Computed values

Crystal	Symmetry	System	Method	Remark	Result	observed
Cd2SeTe	Ima2	-	PET-MAD-S 1.6+D3(BJ) (machine-learned potential)	-	volume 31 Å³ per atom	-
MgCdTe2	R3m, No. 160	-	DFT (PBEsol)	-	lattice constant a 4.578 Å; c-axis lattice parameter 22.34 Å; theoretical density 4.814 g/cc; avg. NN distance rNN 2.794 Å; d_min(Cd–any atom) 2.812 Å	-
Mo2S3Te	P3m1, No. 156	ε_[0001] = -0.75%, uniaxial	GW (G₀W₀@PBE)	-	calculated Eg 0.7 eV	-
Pb2TeS	Fmmm, No. 69	at 4 GPa	PW91	-	calculated Eg 0.0 eV	-
Ba2SI2	Ibam	+3% uniaxial strain along [010], other dimensions held	HSE06@PBE	-	calculated Eg (direct) 3.708 eV	-
In5Al2GaS8	C2, No. 5	-	PET-OMat-S (machine-learned potential)	-	formation energy from the elements -0.6 eV atom⁻¹	-
In2Ga6TeSe7	P3m1, No. 156	shear strain of +5.4% between the [1-100] and [0001] directions	HSE06@PBE	-	calculated Eg (direct) 0.976 eV	-
RuNbO4	Cmmm, No. 65	ε_biax = +2.4% in the (001) plane	DFT (PBE)	-	volume 12 Å³ per atom	-
NiSi2	Fm-3m	-0.8% uniaxial strain along [001]	PET-OMAD-S (machine-learned potential)	-	lowest zone-center optical phonon frequency (negative if imaginary) 312.9 1/cm	-
NiTe2	P-3m1	on the lattice of PdTe2	LDA (VWN)	-	calculated Eg 0.0 eV	unstrained NiTe2 (P-3m1): band gap = 0 eV (a metal, no gap)
Ba2LaNbO6	C2/m, No. 12	-	DFT (r2SCAN)	without LO-TO splitting	highest Γ-point phonon frequency 763 1/cm	-
Sr2TiN2Br2	I4/mmm	at 10 GPa	DFT (LDA)	-	volume 17 Å³ per atom	-